## ThSnN (space group P4/nmm)
r2SCAN results
volume per atom: 23.2 Å^3/atom

## CaRhPdIn (space group F-43m)
r2SCAN results
volume per atom: 18.2 Å^3/atom

## UCu₄Au (space group F-43m)
r2SCAN results
volume per atom: 15.1 Å^3/atom

## CuSiP₂ (space group I-42d)
r2SCAN results
volume per atom: 17.7 Å^3/atom

## Ti2Cu3 (space group P4/nmm)
r2SCAN results
volume per atom: 13.5 Å^3/atom
measured: volume 13.67 Å³/atom (diffraction)

## KGeH₂ (space group P1)
r2SCAN results
volume per atom: 19.7 Å^3/atom

## NbPdPtAl (space group P4mm)
r2SCAN results
volume per atom: 15.2 Å^3/atom

## Y₅Ga₂B₈ (space group P4/mbm)
r2SCAN results
volume per atom: 14.5 Å^3/atom

## Fe₂RuGa (space group P4/mmm)
r2SCAN results
volume per atom: 13.0 Å^3/atom

## CaBiCrO₅ (space group P2₁/c)
r2SCAN+U results
volume per atom: 15.9 Å^3/atom

## C₇H₂BrF₄NO (space group P-1)
r2SCAN+rVV10 results
volume per atom: 11.6 Å^3/atom
measured: volume 12.15 Å³/atom (143 K, diffraction)

## CsCoScTe₃ (space group Cmcm)
r2SCAN+rVV10 results
volume per atom: 32.7 Å^3/atom

## Sc11Al2Ge8 (space group I4/mmm)
r2SCAN results
volume per atom: 19.3 Å^3/atom

## C₂H₈NO₃P (space group P2₁2₁2₁)
r2SCAN+rVV10 results
volume per atom: 8.4 Å^3/atom
measured: volume 8.75 Å³/atom (150 K, diffraction)

## Ba3Sb2P (space group P-62m)
r2SCAN+rVV10 results
volume per atom: 39.2 Å^3/atom

## YSc₂As₃ (space group P-3m1)
r2SCAN results
volume per atom: 21.9 Å^3/atom

## NiIr₂Zn₄ (space group I4/mmm)
r2SCAN results
volume per atom: 14.3 Å^3/atom

## Ni2Pd5Au2 (space group P-1)
r2SCAN results
volume per atom: 14.8 Å^3/atom

## Ti₁₂SnSb₃ (space group Pmmm)
r2SCAN results
volume per atom: 18.0 Å^3/atom

## Y₂MnPd₃Si₄ (space group P-4m2)
r2SCAN results
volume per atom: 17.0 Å^3/atom

## Fr₂RbAmF₆ (space group R-3m)
r2SCAN results
volume per atom: 24.4 Å^3/atom

## Mg₃Au₂In (space group P4/mmm)
r2SCAN results
volume per atom: 19.3 Å^3/atom

## CoFeSbO₆ (space group P-31c)
r2SCAN+U results
volume per atom: 10.2 Å^3/atom

## Ti₂MnAl₃ (space group P6₃/mmc)
r2SCAN results
volume per atom: 15.6 Å^3/atom

## NiSe2Br (space group C2/m)
r2SCAN+rVV10 results
volume per atom: 22.5 Å^3/atom

## C₉H₁₄N₄O₄ (space group P2₁)
r2SCAN+rVV10 results
volume per atom: 8.1 Å^3/atom

## Sr₃Ni₄Sn₄ (space group I-43m)
r2SCAN results
volume per atom: 22.4 Å^3/atom

## Ta₃Mo (space group Cmmm)
r2SCAN results
volume per atom: 17.4 Å^3/atom

## La₂Pd₄InAs₃ (space group P-4m2)
r2SCAN results
volume per atom: 20.3 Å^3/atom

## Cr₂IrTe₆ (space group C2/m)
r2SCAN+rVV10 results
volume per atom: 25.6 Å^3/atom

## Ca₂MgPd (space group P4/mmm)
r2SCAN results
volume per atom: 26.3 Å^3/atom

## BiCuO₂ (space group Immm)
r2SCAN results
volume per atom: 16.5 Å^3/atom